First-principles data

Fe₂Rh₃O₈ (C2/m, #12)
functional: r2SCAN+U
computed band gap: 0.62 eV

Cu2PdCl4 (P-1), no spin
functional: HSEsol
computed band gap: 1.68 eV

WReB₄ (Pmma, #51)
functional: r²SCAN
computed band gap: 0.00 eV

NaMnP (P4/nmm, #129)
functional: HSE06
computed band gap: 1.65 eV

CdGeN₂ (Pmc2₁, #26)
functional: HSEsol
computed band gap: 1.63 eV

InIr₃S₆ (Pc, #7), start: r²SCAN
functional: GW (G₀W₀@r2SCAN)
computed band gap: 1.52 eV

SrCuCrF₇ (C2/c, #15)
functional: HSE06
computed band gap: 4.25 eV

SbOF (Cmcm, #63)
functional: PBE
computed band gap: 3.12 eV

Pb₂(SO₄)F₂ (C2/c, #15)
functional: HSE06
computed band gap: 5.05 eV

Ag₂BaGeS₄ (I4̄2m, #121)
functional: DD-r2SCANH with spin-orbit coupling
computed band gap: 2.09 eV
expt.: band gap = 2.02 eV (powder, UV-Vis-NIR diffuse reflectance)

K₃TmO₃ (C2/m, #12)
functional: HSE06
remark: 4f levels left out
computed band gap: 3.73 eV

K₆Au₃Bi (Fm3̄m, #225)
functional: r²SCAN
computed band gap: 0.77 eV

Rb2KYF6 (R3)
functional: HSE06
computed band gap: 8.32 eV

NpCo2Ge2 (I4/mmm)
functional: r²SCAN
computed band gap: 0.00 eV

TiNiAl (P6₃/mmc, #194)
functional: r²SCAN
computed band gap: 0.00 eV

LaO(OH) (P6₃mc, #186)
functional: r2SCAN+rVV10
computed band gap: 4.27 eV

CsPbBiF₆ (Ima2, #46)
functional: HSE06
computed band gap: 4.95 eV

KNa₂Sb (Fm3̄m, #225)
functional: HSE06
computed band gap: 1.50 eV
expt.: band gap = 1.0 eV (cubic, p-type photocathode)

CsAlS2 (C2/c)
functional: r2SCAN+rVV10
computed band gap: 4.13 eV

alpha-NaFeO₂
functional: HSE06
computed band gap: 3.42 eV

Lu4W3Mo3O24 (C2)
functional: DD-RSH-CAM with spin-orbit coupling
computed band gap: 6.01 eV

HfMo₂ (P6₃/mmc, #194)
functional: PBE
computed band gap: 0.00 eV
expt.: HfMo2 (hP24 (Ni2Mn type), P63/mmc): band gap = 0 eV (a metal, no gap)

LaB₃O₆ (P2₁, #4)
functional: r²SCAN
computed band gap: 5.27 eV

Mg(BrO3)2 (P21/c)
functional: HSE06
computed band gap: 6.03 eV

MnCN₂ (Fdd2, #43)
functional: HSE06
computed band gap: 3.92 eV
expt.: MnCN2 (R-3m): band gap = 3.4 eV (powder, 295 K, N K-edge X-ray emission and absorption)

LiSr₂Be₂AlO₆ (P3̄m1, #164)
functional: HSE06
computed band gap: 5.19 eV

wurtz-stannite Li₂CdSnS₄
functional: HSE06
computed band gap: 3.09 eV
expt.: band gap = 3.26 eV (powder, diffuse reflectance)

BaCu₂Se₂ (Pnma, #62)
functional: HSE06 with spin-orbit coupling
computed band gap: 1.65 eV
expt.: band gap = 1.63 eV (diffuse reflectance)

Lu2Te5O13 (P-1)
functional: G0W0 with spin-orbit coupling
computed band gap: 4.83 eV

Li3Cu3V2O8 (Pm)
functional: DD-r2SCANH with spin-orbit coupling
computed band gap: 2.55 eV

MgIn₂S₄ (I4̄, #82)
functional: DD-RSH-CAM with spin-orbit coupling
computed band gap: 3.69 eV

BaAgP₇ (P2₁, #4)
functional: HSE06
computed band gap: 2.23 eV